crystal, symmetry, case, functional, result, observed
hcp titanium, -, at 15 GPa, PBEsol, elastic constant C13 126.8 GPa; elastic constant C33 265.9 GPa; elastic constant C44 37.63 GPa; Poisson's ratio (Hill average) 0.378; longitudinal speed of sound in a polycrystal 6.553 km/s; transverse speed of sound in a polycrystal 2.902 km/s, "Ti (P63/mmc) at ambient pressure: C13 66 GPa (experimental value quoted from Landolt-Börnstein), C33 180.7 GPa (single crystal, 300 K), Poisson's ratio 0.32 (polycrystal, 295 K), longitudinal speed of sound 6.16 km/s, transverse speed of sound 3125 m/s (298 K); Ti (hcp, P63/mmc) at ambient pressure: C44 46.7 GPa (single crystal, 298 K)"
Cu1 Ni1 Ru1, No. 156, -, PBEsol, elastic constant C13 135.6 GPa; elastic constant C33 395.4 GPa; elastic constant C44 89.03 GPa; Drude plasma energy (mean over directions) 6.059 eV; Drude plasma energy (in the basal plane) 6.462 eV; Drude plasma energy (along c) 5.159 eV, -
Mo2 Ti1, No. 139, -, PBEsol, elastic constant C13 128.3 GPa; elastic constant C33 344.2 GPa; elastic constant C44 73.69 GPa; Poisson's ratio (Hill average) 0.305; longitudinal speed of sound in a polycrystal 6.235 km/s; transverse speed of sound in a polycrystal 3.305 km/s, -
InAl2P2Sb, I-4m2, -, PBEsol, elastic constant C13 51.39 GPa; elastic constant C33 98.67 GPa; elastic constant C44 44.67 GPa; Poisson's ratio (Hill average) 0.279; Vickers hardness (empirical estimate) 5.252 GPa; longitudinal speed of sound in a polycrystal 5.375 km/s, -
ordered Ga0.5Al0.5N, No. 156, -, PBEsol, elastic constant C13 97.95 GPa; elastic constant C33 380.8 GPa; elastic constant C44 97.24 GPa; Poisson's ratio (Hill average) 0.259; Vickers hardness (empirical estimate) 16.98 GPa; longitudinal speed of sound in a polycrystal 8.539 km/s, -
ordered In0.25Al0.75As, No. 160, -, PBEsol, elastic constant C13 36.61 GPa; elastic constant C33 131.1 GPa; elastic constant C44 31.00 GPa; Poisson's ratio (Hill average) 0.277; Vickers hardness (empirical estimate) 5.349 GPa; longitudinal speed of sound in a polycrystal 5.192 km/s, -
As1 Ba1 Li1, No. 194, -, PBEsol, elastic constant C13 24.20 GPa; elastic constant C33 58.85 GPa; elastic constant C44 31.25 GPa; Poisson's ratio (Hill average) 0.202; longitudinal speed of sound in a polycrystal 4.112 km/s; transverse speed of sound in a polycrystal 2.512 km/s, -
ordered In0.5Sc0.5N, No. 115, -, LDA, elastic constant C13 132.1 GPa; elastic constant C33 175.2 GPa; elastic constant C44 61.80 GPa; Poisson's ratio (Hill average) 0.365; longitudinal speed of sound in a polycrystal 6.239 km/s; transverse speed of sound in a polycrystal 2.879 km/s, -
Mo1 N1 Ti1, No. 156, -, r2SCAN, elastic constant C13 163.6 GPa; elastic constant C33 443.7 GPa; elastic constant C44 102.3 GPa; Drude plasma energy (mean over directions) 4.992 eV; Drude plasma energy (in the basal plane) 4.864 eV; Drude plasma energy (along c) 5.237 eV, -
RuIrAgCu, P3m1, -, r2SCAN, elastic constant C13 113.5 GPa; elastic constant C33 303.6 GPa; elastic constant C44 45.76 GPa; Drude plasma energy (mean over directions) 6.294 eV; Drude plasma energy (in the basal plane) 6.822 eV; Drude plasma energy (along c) 5.074 eV, -
rutile tin dioxide, No. 136, -0.5% biaxial strain in the (001) plane, PBEsol, "elastic constant C13 149.8 GPa; elastic constant C33 407.0 GPa; elastic constant C44 91.68 GPa; energy relative to the unstrained cell 0.651 meV/atom; mean in-plane stress, positive in tension -1.498 GPa; Poisson's ratio (Hill average) 0.306", "unstrained SnO2 (P42/mnm): C13 155.5 GPa (single crystal), C33 449.6 GPa (single crystal), C44 103 GPa (single crystal, ultrasonic pulse superposition), Poisson's ratio 0.29 (single crystal, Voigt-Reuss-Hill average of ultrasonic elastic constants)"
In1 Pd2 Sb1, No. 187, -, PBEsol, elastic constant C13 95.31 GPa; elastic constant C33 186.4 GPa; elastic constant C44 63.29 GPa; Drude plasma energy (mean over directions) 6.516 eV; Drude plasma energy (in the basal plane) 7.302 eV; Drude plasma energy (along c) 4.551 eV, -
w-aluminum nitride, -, +3% biaxial strain in the (0001) plane, PBEsol, "elastic constant C13 98.94 GPa; elastic constant C33 267.2 GPa; elastic constant C44 120.8 GPa; energy relative to the unstrained cell 24.49 meV/atom; mean in-plane stress, positive in tension 11.92 GPa; Poisson's ratio (Hill average) 0.225", "unstrained AlN (P63mc): C13 98.9 GPa (single crystal, ultrasonic pulse-echo), Poisson's ratio 0.25 (ceramic, 298 K); unstrained AlN (hexagonal, P63mc): C33 395 GPa (single crystal, 298 K), C44 118 GPa (single crystal, 298 K)"
Al1 B2 N2 P1, No. 119, -, PBEsol, elastic constant C13 136.6 GPa; elastic constant C33 398.0 GPa; elastic constant C44 198.7 GPa; Poisson's ratio (Hill average) 0.195; Vickers hardness (empirical estimate) 25.04 GPa; longitudinal speed of sound in a polycrystal 11.70 km/s, -
Au1 In1 Pd1 Sn1, No. 156, -, PBEsol, elastic constant C13 86.30 GPa; elastic constant C33 178.9 GPa; elastic constant C44 46.04 GPa; Drude plasma energy (mean over directions) 7.155 eV; Drude plasma energy (in the basal plane) 7.819 eV; Drude plasma energy (along c) 5.598 eV, -
Al1 Ba1 Si1, No. 187, on the lattice of BaAlGe, PBE+D3(BJ), elastic constant C13 17.17 GPa; elastic constant C33 69.20 GPa; elastic constant C44 35.46 GPa; Poisson's ratio (Hill average) 0.165; longitudinal speed of sound in a polycrystal 4.959 km/s; transverse speed of sound in a polycrystal 3.140 km/s, -
hexagonal close-packed yttrium, -, -, PBEsol, elastic constant C13 23.67 GPa; elastic constant C33 85.04 GPa; elastic constant C44 26.92 GPa; Poisson's ratio (Hill average) 0.236; longitudinal speed of sound in a polycrystal 4.076 km/s; transverse speed of sound in a polycrystal 2.394 km/s, "C13 21 GPa (hcp, single crystal, 350 K), C33 76.9 GPa (295 K, measured values compiled by Hearmon), C44 24.31 GPa (hcp, single crystal, 300 K, adiabatic), Poisson's ratio 0.243 (298 K), longitudinal speed of sound 4.3 km/s, transverse speed of sound 2420 m/s (α)"
Ag1 Ni1 Ru2, No. 139, -, PBEsol, elastic constant C13 196.1 GPa; elastic constant C33 293.5 GPa; elastic constant C44 115.2 GPa; Drude plasma energy (mean over directions) 6.162 eV; Drude plasma energy (in the basal plane) 6.863 eV; Drude plasma energy (along c) 4.441 eV, -
wurtzite Si0.5Ge0.5, No. 186, -, PBEsol, elastic constant C13 28.75 GPa; elastic constant C33 191.3 GPa; elastic constant C44 45.14 GPa; Poisson's ratio (Hill average) 0.215; Vickers hardness (empirical estimate) 8.629 GPa; longitudinal speed of sound in a polycrystal 6.314 km/s, -
Ag1 Cu1 Ti1, No. 156, -, PBEsol, elastic constant C13 95.72 GPa; elastic constant C33 215.0 GPa; elastic constant C44 40.57 GPa; Drude plasma energy (mean over directions) 4.808 eV; Drude plasma energy (in the basal plane) 5.287 eV; Drude plasma energy (along c) 3.668 eV, -
Ca2PCl, R-3m, -, PBEsol, elastic constant C13 21.89 GPa; elastic constant C33 56.14 GPa; elastic constant C44 21.33 GPa; Poisson's ratio (Hill average) 0.246; longitudinal speed of sound in a polycrystal 5.345 km/s; transverse speed of sound in a polycrystal 3.100 km/s, -
CsCl-type PdIn, -, -, PBEsol, "elastic constant C13 126.9 GPa; elastic constant C33 157.5 GPa; elastic constant C44 56.60 GPa; Drude plasma energy (in the basal plane) 7.778 eV; Drude plasma energy (along c) 7.771 eV; resistivity times mean free path, ρλ (in the basal plane) 8.872 10⁻¹⁶ Ω m²", -
Al1 Rh1 Ta1 Ti1, No. 99, -, PBEsol, elastic constant C13 119.6 GPa; elastic constant C33 218.8 GPa; elastic constant C44 113.5 GPa; Drude plasma energy (mean over directions) 3.563 eV; Drude plasma energy (in the basal plane) 3.809 eV; Drude plasma energy (along c) 3.011 eV, -
strontium subnitride, No. 166, -, PBEsol, elastic constant C13 4.77 GPa; elastic constant C33 45.26 GPa; elastic constant C44 2.44 GPa; Poisson's ratio (Hill average) 0.322, -
Mo2 Nb1, No. 139, -, PBEsol, elastic constant C13 154.0 GPa; elastic constant C33 422.8 GPa; elastic constant C44 86.36 GPa; Drude plasma energy (mean over directions) 7.457 eV; Drude plasma energy (in the basal plane) 7.698 eV; Drude plasma energy (along c) 6.950 eV, -
NbRu2Al, P4/mmm, -, PBEsol, elastic constant C13 166.3 GPa; elastic constant C33 416.1 GPa; elastic constant C44 123.7 GPa; Drude plasma energy (mean over directions) 3.214 eV; Drude plasma energy (in the basal plane) 2.675 eV; Drude plasma energy (along c) 4.084 eV, -
C1 Hf1 N1 Ti1, No. 156, -, r2SCAN, elastic constant C13 94.88 GPa; elastic constant C33 588.1 GPa; elastic constant C44 103.3 GPa; Drude plasma energy (mean over directions) 4.319 eV; Drude plasma energy (in the basal plane) 3.625 eV; Drude plasma energy (along c) 5.448 eV, -
Al1 Cu1 Hf2, No. 123, on the lattice of Ti2CuAl, r2SCAN, "elastic constant C13 178.3 GPa; elastic constant C33 298.8 GPa; elastic constant C44 131.7 GPa; Drude plasma energy (mean over directions) 4.769 eV; Drude plasma energy (in the basal plane) 5.237 eV; resistivity times mean free path, ρλ (mean over directions) 12.19 10⁻¹⁶ Ω m²", -
Al2 As1 In1 Sb2, No. 119, -, PBEsol, elastic constant C13 41.93 GPa; elastic constant C33 76.61 GPa; elastic constant C44 34.52 GPa; Poisson's ratio (Hill average) 0.285; Vickers hardness (empirical estimate) 4.137 GPa; longitudinal speed of sound in a polycrystal 4.398 km/s, -
IrPtAl2, P4/mmm, -, PBEsol, elastic constant C13 182.3 GPa; elastic constant C33 271.9 GPa; elastic constant C44 97.70 GPa; Drude plasma energy (mean over directions) 6.389 eV; Drude plasma energy (in the basal plane) 5.153 eV; Drude plasma energy (along c) 8.328 eV, -
Cd1 H2 O2, No. 164, -1.6% biaxial strain in the (0001) plane, PBE+D3(BJ), "elastic constant C13 25.15 GPa; elastic constant C33 59.04 GPa; elastic constant C44 17.40 GPa; energy relative to the unstrained cell 2.420 meV/atom; mean in-plane stress, positive in tension -2.354 GPa; Poisson's ratio (Hill average) 0.305", -
AlB2-type NbB2, P6/mmm, -, PBEsol, elastic constant C13 190.4 GPa; elastic constant C33 478.6 GPa; elastic constant C44 236.6 GPa; Poisson's ratio (Hill average) 0.204; longitudinal speed of sound in a polycrystal 9.285 km/s; transverse speed of sound in a polycrystal 5.659 km/s, -